PET-OMat-S (machine-learned potential) gives Ta2W3Al2 in R-3m a stiffness matrix element C44 of 25.00 GPa, a Poisson's ratio (Hill) of 0.395, a longitudinal sound velocity vl (polycrystalline) of 4.295 km s⁻¹, a speed of sound (shear waves, polycrystal) of 1.788 km s⁻¹ and a Debye temperature (elastic) of 236.7 K.

MGGAC gives MoFe3B4 in Pm a DOS near EF (about ±0.2 eV) of 0.450 states/eV per atom, a spin polarisation near the Fermi level of -27.81 % and a largest on-site spin moment of 2.505 Bohr magnetons.

PBEsol gives Ta3Cu5 in P4/mmm (+2.4% biaxial strain in the (001) plane, other dimensions held) a calculated band gap Eg of 0.00 eV.

MACE-MPA-0 (machine-learned potential) gives BaSe2Te in P-42_1m a Voigt–Reuss–Hill shear modulus of 13.63 GPa, an aggregate Young's modulus Y (VRH) of 35.26 GPa, a stiffness matrix element C11 of 43.82 GPa, a stiffness matrix element C12 of 27.35 GPa, a stiffness matrix element C13 of 15.72 GPa and a stiffness matrix element C33 of 50.99 GPa.

HSE06 gives Ba4N2HCl in R-3m a calculated band gap Eg of 2.01 eV.

PBEsol predicts that ZrTe in P-6m2 (-1.5% uniaxial strain along [1-100]) has a DOS near EF (about ±0.2 eV) of 0.155 states/eV per atom, an average Fermi velocity of 3.134 10⁵ m/s, a total energy per atom referenced to zero strain of 1.583 meV per atom and a uniaxial tensile stress (negative in compression) of -1.504 GPa.

r2SCAN predicts that V4WIn3 in P4/mmm (remark: doubtful) has a DOS near EF (about ±0.2 eV) of 0.845 states/eV per atom, a spin polarisation near the Fermi level of 43.21 % and a largest on-site spin moment of 2.434 Bohr magnetons.

r2SCAN gives SrLa2SnO6 in R-3 a conduction-band effective mass of 0.52 m_0.

HSE06 gives SrBiO3 in P21/c an average volume per atom of 15.4 Å3/atom. In experiments on it, the volume is 15.38 Å³/atom (diffraction).

BEEF-vdW predicts that KLaI4 in P4/mmm has an orientationally averaged effective hole mass (harmonic average) of 0.759 m_0, a Voigt–Reuss–Hill shear modulus of 6.96 GPa, an aggregate Young's modulus Y (VRH) of 18.50 GPa, a stiffness matrix element C11 of 33.58 GPa and a stiffness matrix element C12 of 23.59 GPa.

LDA predicts that TaSi3C4 in Amm2 (P = 3 GPa) has a calculated band gap Eg of 0.00 eV.

r2SCAN predicts that YSc2O3 in P-3m1 has an average volume per atom of 12.0 Å3/atom.

PBEsol gives TaWCo9Cu in R3m an incompressibility of 256 GPa.

PET-OMat-S (machine-learned potential) predicts that KLiWO4 in I-4 has a stiffness matrix element C44 of 8.08 GPa, a Poisson's ratio (Hill) of 0.371, a longitudinal sound velocity vl (polycrystalline) of 3.080 km s⁻¹, a speed of sound (shear waves, polycrystal) of 1.397 km s⁻¹ and a Debye temperature (elastic) of 172.4 K.

r2SCAN+D3(BJ) gives C6H8N10O10 in P-1 (remark: doubtful: the cell isn't fully relaxed) an orientationally averaged effective hole mass (harmonic average) of 2.676 m_0.

PBEsol predicts that NaHSe in P2_1/m has a conduction-band effective mass of 0.26 m_0.